Simulation summary

monoclinic AsS₂ [C2/m, #12] by r2SCAN+D3(BJ) => density 3.726 g/cm³, mean distance to the nearest neighbour 2.169 Å, lattice constant a 13.27 Å, lattice constant b 3.695 Å, lattice constant c 5.360 Å, β of the conventional cell 109.4 °
hexagonal RbVBr₃ [P6₃/mmc, #194] by LDA (remark: not the ground state) => magnetic moment 0.60 μB per atom
tetragonal ZrPt₆Al [P4/mmm, #123] by MACE-MPA-0 (machine-learned potential) (remark: without LO-TO splitting) => highest zone-center phonon 241 cm⁻¹
hexacelsian (BaAl₂Si₂O₈) [P-3, #147] by AM05 => volume 14.8 Å³ per atom; vs measured: BaAl2Si2O8 (P21/c): volume = 14.35 Å³/atom (diffraction)
tetragonal TiPtAuLi [I-4m2, #119] by PBEsol => Poisson's ratio (Hill average) 0.394, longitudinal speed of sound in a polycrystal 3.901 km/s, transverse speed of sound in a polycrystal 1.632 km/s, elastic Debye temperature 223.8 K
tetragonal YTaAl [P4/nmm, #129] by optB88-vdW => formation energy -0.24 eV per atom
WZrSi2 [Imm2] by HSE06 => density of states within about 0.2 eV of the Fermi level 0.318 states/eV per atom, mean Fermi velocity 5.721 10⁵ m/s
cubic SrCu₅ [F-43m, #216] by r2SCAN+SOC => volume 15.3 Å³ per atom; vs measured: SrCu5 (P6/mmm): volume = 16.21 Å³/atom (diffraction)